Calculations on BaHCl (P4/nmm) with vdW-DF-cx yield a net magnetization of 0.0 μB/atom.
Calculations on demicheleite-(Br) (BiSBr) (Pnma) with r²SCAN+D4 (remark: without LO-TO splitting) yield a highest-frequency Γ mode without LO–TO splitting of 298 cm-1. When it is measured, the highest zone-centre phonon is 286.7 cm⁻¹ (Raman spectroscopy).